Crystal, Space group, System, Theory, Calculated band gap [eV], lab value
Lu3AgGa2, P4/mmm, -, HSE, 0.0, -
HfO₂, "C2/m, no. 12", -, HSE, 6.2, HfO2 (phase not stated): band gap 5.8 eV (approximate value)
4H-CSi, -, +3% biaxial strain in the (10-10) plane, HSE, 2.8, "unstrained CSi (4H, P63mc): band gap 3.2 eV (300 K)"
chalcopyrite MgP₂Si, "I4̄2d, no. 122", -1% uniaxial strain along [110], DD-r2SCANH, 2.3, "unstrained MgP2Si (chalcopyrite, I-42d): band gap 2.03 eV"
NbS2, C2/m, -, rev-vdW-DF2, 0.0, "NbS2 (P63/mmc): band gap 0 eV (a metal, no gap)"
AsGa₄Sb₃, "P4̄m2, no. 115", -, GGA-PBEsol, 0.0, "GaAs0.25Sb0.75 (alloy, F-43m): band gap 0.68 eV (polycrystal, 300 K, optical)"
BeMgTe₄Zn₂, "R3m, no. 160", -, r2SCAN+D4, 2.3, -
GaAl4P5, Imm2, -, HSE, 2.3, -
IrRhPt10, I4/mmm, at 3 GPa, HSEsol, 0.0, -
antiperovskite Ca₃OSn, -, -, HSE, 0.4, -
Au₂TaTi₃, "Amm2, no. 38", -, HSE, 0.0, -
Ba₂PbS₂SrTe₂, "P2/m, no. 10", -, v2-sregTM, 2.1, -
K4ZnSb2, R-3m, -, HSE, 1.5, -
MoP, "P6̄m2, no. 187", -, r2SCAN+D3(BJ)-ATM, 0.0, "band gap 0 eV (a metal, no gap)"
STeW, "R3m, no. 160", at 1.5 GPa, RS-DDH, 0.9, -
Cd₂Hg₂MgSe₅, "Imm2, no. 44", -, HSE, 1.0, -